Computed values

HSE06 run on FrRb₂VTe₄ (francium rubidium vanadium telluride) [I4̄2m] finished: crystallographic density Dx = 4.346 g/cm^3, average nearest-neighbour interatomic distance = 2.937 angstrom, cell length a = 8.834 angstrom, lattice parameter c = 9.355 angstrom, average of the 4 shortest interatomic distances from the V site = 2.492 angstrom
HSE06 run on B₂GaInP₄ [C2], C2 configuration finished: crystallographic density Dx = 4.118 g/cm^3, average nearest-neighbour interatomic distance = 2.130 angstrom, cell length a = 9.973 angstrom, cell length b = 10.69 angstrom, lattice parameter c = 7.897 angstrom, interaxial angle β in the conventional cell = 108.4 degrees
PBEsol run on URh₂Si₂ (uranium rhodium silicide) [P4/nmm] finished: crystallographic density Dx = 10.45 g/cm^3, average nearest-neighbour interatomic distance = 2.502 angstrom, cell length a = 4.034 angstrom, lattice parameter c = 9.768 angstrom, average distance from the Rh site to the atoms in its nearest-neighbour shell = 2.381 angstrom
r²SCAN+rVV10 run on MnI₃ (manganese iodide) [P6₃/mcm] finished: crystallographic density Dx = 5.209 g/cm^3, average nearest-neighbour interatomic distance = 2.785 angstrom, cell length a = 6.919 angstrom, lattice parameter c = 6.699 angstrom, average of the 6 shortest interatomic distances from the Mn site = 2.785 angstrom
HSE06 run on KTlGe2H6 [Pm] finished: crystallographic density Dx = 3.672 g/cm^3, average nearest-neighbour interatomic distance = 1.842 angstrom, cell length a = 4.950 angstrom, cell length b = 5.425 angstrom, lattice parameter c = 7.037 angstrom, interaxial angle β in the conventional cell = 109.2 degrees
r2SCAN run on ZrTiTa₁₂W₂ intermetallic [Fm3̄], +3% uniaxial deformation along [110] finished: crystallographic density Dx = 15.09 g/cm^3, average nearest-neighbour interatomic distance = 2.693 angstrom, smallest first-neighbour distance of tungsten = 2.893 angstrom, maximum distance from W to its first-shell neighbors = 3.031 angstrom, average lateral strain = -1.110 %
PBEsol run on O₂S₃SeTe₂Zn₈ [Pmm2] finished: crystallographic density Dx = 5.256 g/cm^3, average nearest-neighbour interatomic distance = 2.203 angstrom, cell length a = 3.794 angstrom, cell length b = 7.675 angstrom, lattice parameter c = 10.69 angstrom, average distance from the Zn site to the atoms in its nearest-neighbour shell = 2.267 angstrom
r2SCAN run on PtAu₄Mg₄ intermetallic [I4/mmm] finished: crystallographic density Dx = 11.68 g/cm^3, average nearest-neighbour interatomic distance = 2.797 angstrom, cell length a = 8.999 angstrom, lattice parameter c = 3.793 angstrom, average of the 12 shortest interatomic distances from the Mg site = 2.884 angstrom
r²SCAN+D3(BJ) run on HfSnSe2Te2 [Cm] finished: crystallographic density Dx = 6.667 g/cm^3, average nearest-neighbour interatomic distance = 2.741 angstrom, cell length a = 14.78 angstrom, cell length b = 3.833 angstrom, lattice parameter c = 6.993 angstrom, interaxial angle β in the conventional cell = 116.8 degrees
PBEsol run on NaLiCuF6 [P-31c] finished: crystallographic density Dx = 3.167 g/cm^3, average nearest-neighbour interatomic distance = 1.907 angstrom, cell length a = 5.043 angstrom, lattice parameter c = 9.876 angstrom
r2SCAN run on Al₄As₃InP₂ [Imm2] finished: crystallographic density Dx = 3.709 g/cm^3, average nearest-neighbour interatomic distance = 2.424 angstrom, cell length a = 4.007 angstrom, cell length b = 20.11 angstrom, lattice parameter c = 5.662 angstrom, average of the 4 shortest interatomic distances from the Al site = 2.423 angstrom
PBEsol run on Cs₄Na₂PSb [P6̄m2] finished: crystallographic density Dx = 3.784 g/cm^3, average nearest-neighbour interatomic distance = 3.467 angstrom, cell length a = 5.525 angstrom, lattice parameter c = 12.12 angstrom, average of the 3 shortest interatomic distances from the Na site = 3.190 angstrom
r2SCAN run on FeO₆Pb₂Sb [Fm3̄m] (remark: not the ground state) finished: crystallographic density Dx = 8.979 g/cm^3, average nearest-neighbour interatomic distance = 2.153 angstrom, cell length a = 7.984 angstrom, average of the 6 shortest interatomic distances from the Sb site = 1.981 angstrom [experiment: a = 7.984 Å (300 K, powder X-ray diffraction)]
r2SCAN run on InTlCl6 [R-3] finished: crystallographic density Dx = 4.318 g/cm^3, average nearest-neighbour interatomic distance = 2.550 angstrom, cell length a = 6.361 angstrom, lattice parameter c = 17.52 angstrom, average of the 2 shortest interatomic distances from the Cl site = 2.582 angstrom
r2SCAN run on MgS₃TeZn₃ [R3m] finished: crystallographic density Dx = 4.105 g/cm^3, average nearest-neighbour interatomic distance = 2.396 angstrom, cell length a = 3.966 angstrom, lattice parameter c = 39.58 angstrom, average of the 4 shortest interatomic distances from the Mg site = 2.599 angstrom
HSE06 run on Cs₂PbHgCl₆ (cesium lead mercury chloride) [P4/mmm], P4/mmm ordering, 33% unlike pairs finished: crystallographic density Dx = 4.334 g/cm^3, average nearest-neighbour interatomic distance = 2.909 angstrom
r2SCAN run on Ta₂Ni₃PdAu₂ intermetallic [Ibam], Ibam ordering, 50% unlike pairs finished: crystallographic density Dx = 15.07 g/cm^3, average nearest-neighbour interatomic distance = 2.669 angstrom, cell length a = 5.582 angstrom, cell length b = 11.08 angstrom, lattice parameter c = 7.404 angstrom
PBEsol run on Nb2Ti4Cu3 [P-3m1] finished: crystallographic density Dx = 7.069 g/cm^3, average nearest-neighbour interatomic distance = 2.640 angstrom, cell length a = 4.329 angstrom, lattice parameter c = 8.218 angstrom, average distance from the Cu site to the atoms in its nearest-neighbour shell = 2.812 angstrom
PBEsol run on SrPd5 [F-43m] finished: crystallographic density Dx = 9.820 g/cm^3, average nearest-neighbour interatomic distance = 2.789 angstrom, cell length a = 7.484 angstrom, average distance from the Pd site to the atoms in its nearest-neighbour shell = 2.842 angstrom [experiment: SrPd5 (Cu5Ca type, P6/mmm): density 9.266 g/cm³]
PBEsol run on Nd₂CuO₄ (neodymium copper oxide) [I4/mmm] finished: crystallographic density Dx = 7.751 g/cm^3, average nearest-neighbour interatomic distance = 2.148 angstrom, cell length a = 3.895 angstrom, lattice parameter c = 11.75 angstrom, average of the 4 shortest interatomic distances from the Nd site = 2.298 angstrom [experiment: density 7.3 g/cm³ (tetragonal), a = 3.941, c = 12.163 Å (Nd2CuO4 type (T'))]
r2SCAN run on PtNi₂Al₃ intermetallic [P4/mmm] finished: crystallographic density Dx = 8.617 g/cm^3, average nearest-neighbour interatomic distance = 2.514 angstrom, cell length a = 2.935 angstrom, lattice parameter c = 8.799 angstrom, average of the 14 shortest interatomic distances from the Pt site = 2.773 angstrom
r2SCAN run on TaMo₂ intermetallic [Fd3̄m] (remark: doubtful) finished: crystallographic density Dx = 12.18 g/cm^3
PBEsol run on FNaPbSe [P4/nmm] finished: crystallographic density Dx = 6.481 g/cm^3, average nearest-neighbour interatomic distance = 2.692 angstrom, cell length a = 4.204 angstrom, lattice parameter c = 9.514 angstrom, average of the 8 shortest interatomic distances from the Na site = 2.909 angstrom
PBEsol run on CsAgSe (cesium silver selenide) [Cmcm] finished: crystallographic density Dx = 4.563 g/cm^3, average nearest-neighbour interatomic distance = 2.826 angstrom, cell length a = 5.283 angstrom, cell length b = 15.94 angstrom, lattice parameter c = 5.527 angstrom, average of the 4 shortest interatomic distances from the Ag site = 2.614 angstrom
PBEsol run on ZnLa₂MnO₆ (zinc lanthanum manganese oxide) [R3̄] finished: crystallographic density Dx = 7.090 g/cm^3, average nearest-neighbour interatomic distance = 2.007 angstrom, cell length a = 5.525 angstrom, lattice parameter c = 13.13 angstrom, average of the 6 shortest interatomic distances from the Zn site = 2.049 angstrom
PBEsol run on In₂Te₃ (indium telluride) [Fddd] finished: crystallographic density Dx = 6.508 g/cm^3, average nearest-neighbour interatomic distance = 2.902 angstrom, cell length a = 8.214 angstrom, cell length b = 12.04 angstrom, lattice parameter c = 25.28 angstrom, average of the 6 shortest interatomic distances from the In site = 2.989 angstrom [experiment: In2Te3 (sphalerite, F-43m): density 5.8 g/cm³ (high-temperature form)]
r2SCAN run on ZnMoN₂ (zinc molybdenum nitride) [P6̄m2] finished: crystallographic density Dx = 7.866 g/cm^3, average nearest-neighbour interatomic distance = 2.096 angstrom, cell length a = 2.897 angstrom, lattice parameter c = 22.00 angstrom
PBEsol run on PoY [Fm3̄m] finished: crystallographic density Dx = 8.104 g/cm^3, average nearest-neighbour interatomic distance = 3.125 angstrom, cell length a = 6.250 angstrom, average of the 6 shortest interatomic distances from the Y site = 3.125 angstrom [experiment: a = 6.251 Å (diffraction)]
PBEsol run on CrRh₂In intermetallic [I4/mmm] finished: crystallographic density Dx = 10.54 g/cm^3, average nearest-neighbour interatomic distance = 2.701 angstrom, cell length a = 4.059 angstrom, lattice parameter c = 7.129 angstrom, average of the 12 shortest interatomic distances from the In site = 2.757 angstrom
HSE06 run on Ga4B3N7 [R3m] finished: crystallographic density Dx = 5.417 g/cm^3, average nearest-neighbour interatomic distance = 1.697 angstrom, cell length a = 2.931 angstrom, lattice parameter c = 50.61 angstrom, average of the 6 shortest interatomic distances from the B site = 2.040 angstrom
r2SCAN run on AlGe₂Mo₂Pd₃W [Pm] finished: crystallographic density Dx = 10.61 g/cm^3, average nearest-neighbour interatomic distance = 2.487 angstrom, cell length a = 6.385 angstrom, cell length b = 3.841 angstrom, lattice parameter c = 6.389 angstrom, interaxial angle β in the conventional cell = 120.0 degrees
HSE06 run on Ba3ZnTaNbO9 [P3m1] finished: crystallographic density Dx = 7.236 g/cm^3, average nearest-neighbour interatomic distance = 2.152 angstrom, cell length a = 5.777 angstrom, lattice parameter c = 7.107 angstrom, average of the 12 shortest interatomic distances from the Ba site = 2.894 angstrom